SnSi₃C₂Ge₂ in Pm, under an applied pressure of 10 GPa; r²SCAN; computed band gap: 0.00 eV
Ho₃Co₃GaGe₈ in Pm3̄m; PBE (remark: 4f levels left out); computed k-mesh bandgap (can be wider than the actual bandgap, values under 0.1 eV given as 0): 0.00 eV
HfTi₂VO₈ in Cmmm, +1.6% (010) biaxial strain, out-of-plane dimension fixed; LDA; largest local magnetic moment (spin contribution): 0.813 μ_B; strain-induced change in total energy: 10.47 meV per atom; avg. in-plane stress (+ = tension): 10.12 GPa
MoFeB8 in C2/m; PBE; atomic volume: 8.0 Å³/atom
VFeB8 in P2/m; MACE-MPA-0 (machine-learned potential); atomic volume: 7.4 Å³/atom
GeSc₂STe₃ in Imm2; SevenNet-0 (machine-learned potential) (remark: doubtful: it relaxed to a cell whose proportions differ from the given one's by over 8%); wavenumber of the lowest-lying optical phonon at the Brillouin zone centre (negative if imaginary): -114.5 cm-1
Ni₂In₂SnSb in P4̄m2; PBEsol; electronic DOS in a window of about ±0.2 eV centered on the Fermi energy: 0.440 states/eV per atom
Pb₂SnTiO₆ in P2₁/c; PBEsol; shortest distance between lead and a neighbouring atom: 2.533 Å
α-Sn in Fd-3m; rev-vdW-DF2; ν_H: 0.256; empirically predicted hardness H_V: 2.932 GPa; v_L (polycrystal): 3.353 km/s; v_t (polycrystal): 1.920 km/s; Debye temperature (elastic): 189.9 K [experiment: Debye temperature 210 K (gray); Sn (I41/amd): Poisson's ratio 0.33 (293 K, annealed), Knoop hardness 0.0706 GPa (polycrystal, 50 g load), longitudinal speed of sound 3.43 km/s, transverse speed of sound 1.67 km/s (polycrystal, 295 K)]
NiPtAl₃ in P3m1, using the NiCuAl₃ cell parameters; PBEsol; electronic DOS in a window of about ±0.2 eV centered on the Fermi energy: 0.200 states/eV per atom
sodium chlorostannate in P4/mnc; PBE0; computed band gap: 4.72 eV
Ga₂AlN₃ in Imm2; LDA; atomic volume: 10.9 Å³/atom